DFT results

NbTiPb2O6 (P4/mmm), (001) in-plane biaxial strain of +1%
functional: r2SCAN
V/N: 13.0 Å^3/atom

AlTi2Mo (Fm-3m), at the lattice parameters of MoMn2Al
functional: PBEsol+DMFT
largest paramagnetic-state d-shell local moment at long times: 0.093 Bohr magnetons
largest equal-time local magnetic moment of any d shell: 1.655 Bohr magnetons
mass enhancement m*/m: 1.133

Bi3Ca6IBr2 (C2/m)
functional: r2SCAN
computed smallest direct gap: 1.226 eV

Al3NiPtRh (P3m1), (0001) in-plane biaxial strain of -1.5%
functional: HSE06
electronic DOS in a window of about ±0.2 eV centered on the Fermi energy: 0.387 states/eV per atom

TiVW6 (P4/mmm)
functional: r2SCAN
V/N: 15.5 Å^3/atom

Pb5Sn3Rh4 (P-43m), under uniaxial strain of +2.4% in the [110] direction
functional: HSE06
computed bandgap energy: 0.00 eV

V3Ta2HfC6 (P4mm)
functional: HSE06
remark: doubtful: it includes the strain energy of another functional's geometry
formation energy from the elements: -0.58 eV atom⁻¹

MgAgNaSiTe4 (I-4)
functional: r2SCAN
computed bandgap energy: 1.88 eV

MgCs2Br4 (I4/mmm)
functional: r2SCAN
hole effective mass mh* harmonically averaged over directions: 1.631 mₑ

ZnPb3STe2Se (Pm), under uniaxial strain of +1.2% in the [001] direction
functional: r2SCAN
ΔE vs. the undeformed cell: 0.373 meV per atom
uniaxial stress (tension positive): 0.316 GPa

Hf2S (P-3m1)
functional: PBEsol
electronic DOS in a window of about ±0.2 eV centered on the Fermi energy: 0.268 states/eV per atom
⟨vF⟩: 5.009 10⁵ m/s
free-carrier plasma energy averaged over all directions: 3.511 eV
intraband plasma frequency ωp (E ∥ ab): 2.961 eV
Drude ħω_p (c-axis component): 4.410 eV
mean ρ0 × λ over crystal directions: 24.94 10⁻¹⁶ Ω m²

Ge3Se4O2 (P1), +2.4% biaxial strain in the (010) plane
functional: LDA
V/N: 22.5 Å^3/atom

Sn3Si7 (I-4m2), under uniaxial strain of -1.5% in the [110] direction
functional: r2SCAN
ΔE vs. the undeformed cell: 1.591 meV per atom
uniaxial stress (tension positive): -1.397 GPa

Sc2InAlN4 (Cmmm)
functional: PBEsol
formation energy from the elements: -1.22 eV atom⁻¹

Pt3Nb5 (Cmmm)
functional: PBEsol
incompressibility: 230 GPa

W2Ge3 (I4/mmm)
functional: PBEsol
V/N: 15.0 Å^3/atom

SnPt6Mg (P4/mmm), at the lattice parameters of MgPt6Al
functional: MS2
electronic DOS in a window of about ±0.2 eV centered on the Fermi energy: 0.613 states/eV per atom

Ti2SiGe (Amm2)
functional: HSE06
remark: doubtful: it includes the strain energy of another functional's geometry
formation energy from the elements: -0.72 eV atom⁻¹

Sn2CuPdHf (I-4m2)
functional: r²SCAN+SOC
electronic DOS in a window of about ±0.2 eV centered on the Fermi energy: 0.358 states/eV per atom

LuScIn4S8 (C2/m)
functional: PBEsol
V/N: 23.4 Å^3/atom

GaAu2BaGe (I-4m2), (110) in-plane biaxial strain of -1.5%
functional: HSE06
remark: without LO-TO splitting
ω_max(Γ): 170 cm^-1

SnGa2Mn6Si3 (Cmmm)
functional: LDA
remark: doubtful: it includes the strain energy of another functional's geometry
formation energy from the elements: -0.09 eV atom⁻¹

IrLa6O12 (R-3), under uniaxial strain of +1.6% in the [0001] direction
functional: PBEsol
largest on-site spin moment: 1.297 Bohr magnetons
ΔE vs. the undeformed cell: 1.865 meV per atom
uniaxial stress (tension positive): 2.355 GPa

PtHf (P4/nmm)
functional: LDA
remark: doubtful: it includes the strain energy of another functional's geometry
formation energy from the elements: -0.88 eV atom⁻¹
measured: PtHf (Cmcm): formation enthalpy = -226 kJ/mol, or -1.171 eV/atom (experimental value quoted from Gachon et al.)

Ni8YLaGe2 (Immm)
functional: optB88-vdW
remark: doubtful: it includes the strain energy of another functional's geometry
formation energy from the elements: -0.49 eV atom⁻¹

Al2Ga3N2As3 (R3m)
functional: SevenNet-l3i5 (machine-learned potential)
formation energy from the elements: -0.20 eV atom⁻¹

K4Be4AsP3 (Imm2)
functional: r2SCAN
remark: without LO-TO splitting
ω_max(Γ): 619 cm^-1

NaAg4Cl5 (I4/mmm)
functional: PBEsol
V/N: 20.5 Å^3/atom

HgCdC4N4Se3S (P1)
functional: r2SCAN
theoretical density: 3.631 g cm⁻³
mean nearest-neighbor separation: 1.511 angstrom
unit cell dimension b: 8.587 angstrom
c: 8.614 angstrom
mean nearest-neighbour distance of Se: 1.796 angstrom
mean nearest-neighbour distance of S: 1.634 angstrom

GaZnAu2Sr (I-4m2)
functional: vdW-DF-cx
electronic DOS in a window of about ±0.2 eV centered on the Fermi energy: 0.465 states/eV per atom

SnPdZr (F-43m)
functional: MS1
V/N: 21.2 Å^3/atom
measured: volume = 21.05 Å³/atom (diffraction)

Ti3InC (Cmmm)
functional: r2SCAN
ρ(300 K): 54.8 μΩ-cm